First-principles data

Within r2SCAN, the (011) surface of Pd4TlAs3 (Imm2) is found to have a surface energy of 0.66 J/m2.
Within r2SCAN, IrMo3 (#223) is found to have a magnetic moment of 0.00 μB/atom.
Within r²SCAN+rVV10, cubic perovskite Cl3KSn is found to have a shear modulus of 9 GPa and a Young's modulus of 25 GPa.
AlPSZn (#160) was studied in r2SCAN, where its shear modulus equals 44 GPa and its Young's modulus equals 112 GPa.
Within r2SCAN, Re2C (P63/mmc) is found to have a shear modulus of 282 GPa and a Young's modulus of 693 GPa.
Within r2SCAN, CoO4Te (#14) is found to have a shear modulus of 89 GPa and a Young's modulus of 226 GPa.
Within r2SCAN, NbFeSi (Pnma) is found to have a volume of 13.9 Å³/atom.
Ga3Mn2 (#83) was studied in r2SCAN, where its formation energy equals -0.17 eV/atom.
Within HSE06, orthorhombic perovskite CrLaO3 is found to have a computed band gap of 4.41 eV. In the lab, it shows a band gap of 3.21 eV (powder).
Within r2SCAN, Fe8Pt (I4/mmm) is found to have a formation energy of -0.09 eV/atom.
Within r2SCAN, AsCa2F (#59) is found to have a magnetic moment of 0.00 μB/atom.
SrCaB5O9Cl·H2O (#1) was studied in HSE06, where its computed band gap equals 7.15 eV.
Within RPBE, orthorhombic PtSi (#62) (compare: elements) is found to have a volume in RPBE of 15.62 Å³ per atom and a formation energy in RPBE of -0.644 eV per atom. Measurements on it find a volume of 14.95 Å³/atom (diffraction) and a formation enthalpy of -120 kJ/mol (298.15 K).
LiPN2 (I-42d) was studied in HSE06, where its computed least direct gap equals 6.05 eV, its density equals 2.96 g/cm³ and its energy above competing phases equals -210 meV/atom.
CuO3Ta (#12) was studied in r²SCAN+U, where its formation energy equals -2.38 eV/atom.
Within r²SCAN+U, InO9V3 (#15) is found to have a density of 3.14 g/cm³ and an energy above competing phases of 3 meV/atom.
CdGaSbTe (#160) was studied in HSE06, where its computed band gap equals 0.60 eV.
TiBe (Pm-3m) was studied in PBEsol, where its bulk modulus equals 132 GPa.
Within AFQMC on cohesion (against r²SCAN), BaMg2O3 (#36) is found to have a correction by AFQMC to the cohesive energy of -0.07 eV per atom.
Mn4NdO12SmSr2 (#8) was studied in r2SCAN (remark: 4f moments left out), where its magnetic moment equals 0.70 μB/atom.
Within r²SCAN+DMFT at 600 K with a fixed double counting, paramagnetic, Co2InY (#51) is found to have a paramagnet's gap by DMFT of 0.0 eV, an instantaneous local moment by DMFT of 1.537 μB and a lasting local moment by DMFT of 0.64 μB.
P3STh4 (#166) was studied in r2SCAN, where its shear modulus equals 53 GPa and its Young's modulus equals 137 GPa.
CaNdNiO4 (#107) was studied in r2SCAN, where its density equals 6.09 g/cm³, its energy above competing phases equals 30 meV/atom and its states at Fermi level equals 0.09 per eV per atom.
Within r2SCAN, Au2HgS2Se2Si (#5) is found to have a formation energy of -0.25 eV/atom.